First-principles data

| Formula | Symmetry | System | Theory | Remark | Calculated band-gap energy [eV] | observed |
|---|---|---|---|---|---|---|
| trigonal CsGeO6I | P312 | - | r²SCAN | - | 3.42 | - |
| orthorhombic RuCoAl | Cmcm | (001) in-plane biaxial strain of +1.6%, no out-of-plane cell relaxation | HSE | - | 0.00 | - |
| trigonal ordered In0.25Ga0.75Te0.5S0.5 | P3m1 | +3.38% [1-100]/[11-20] shear strain | r²SCAN | doubtful: the gap is so narrow that the bands may be crossed or inverted | 0.12 | - |
| cubic perovskite SRO | - | - | WC | - | 0.00 | SrRuO3 (Pnma): band gap 0 eV (a metal, no gap) |
| body-centered tetragonal indium | - | under uniaxial strain of +2% in the [001] direction, other dimensions fixed | HISS | - | 0.00 | unstrained In (I4/mmm): band gap 0 eV (a metal, no gap) |
| tetragonal ScVO4 (scandium vanadate) | I41/a | same cell size and shape as LuVO4 | HSE | - | 4.06 | unstrained ScVO4 (I41/amd): optical gap 3.49 eV (77 K, lowest band of the luminescence excitation spectrum) |
| monoclinic NbS2 (niobium disulfide) | C2/m | - | r²SCAN+D3(BJ) | - | 0.00 | NbS2 (2H, P63/mmc): band gap 0 eV (a metal, no gap) |
| anti-CdI2-type Ti2O | P-3m1 | +3% shear strain between [11-20] and [1-100] | HSE12s | - | 0.00 | - |
| cubic Fe3Ge | Pm-3n | - | PBEsol+DMFT | - | 0.00 | - |
| hexagonal TiS (titanium monosulfide) | P63/mmc | -0.8% equibiaxial strain in (10-10) | HISS | - | 0.00 | - |
| tetragonal Lu4Ir2AgAuC2 | I4/mmm | +3.38% [100]/[001] shear strain | GGA-PBEsol | - | 0.00 | - |
| cubic ZrPtPdIn | F-43m | - | rSCAN | - | 0.00 | - |
| PdTl2F6 | Fm-3m | -0.75% uniaxial strain along [110] | HSE | - | 3.05 | - |
| TiSnPtS6 | R3 | - | HSE06+D3(BJ) | - | 1.19 | - |
| Al4CN2O | I-42m | - | optB88-vdW | - | 2.07 | - |
| tetragonal Sr2Si3Al5 | P-4m2 | - | HISS | - | 0.00 | - |
| In2GaN3 | I-4m2 | - | HSE | - | 1.01 | - |
| monoclinic Al2B2PAs3 | Cm | - | HSE | - | 1.21 | - |
| monoclinic Li5InO4 | P2/m | - | r²SCAN | - | 4.02 | - |
| rhombohedral ordered MnS0.25Te0.75 | R3m | same cell size and shape as Zn4STe3 | PBEsol+DMFT | - | 2.13 | - |
| rhombohedral Na2TiTeO6 | R3 | -1.6% equibiaxial strain in (0001) | GGA-PBEsol | - | 2.81 | - |
| BaCuGe3 | I4mm | - | HSE12s | - | 0.00 | - |
| cubic Mn3GaN (manganese gallium nitride) | Pm-3m | - | PBEsol+DMFT | - | 0.00 | - |
| YBi3O4Se2 | Amm2 | - | DD-PBE0 | - | 2.06 | - |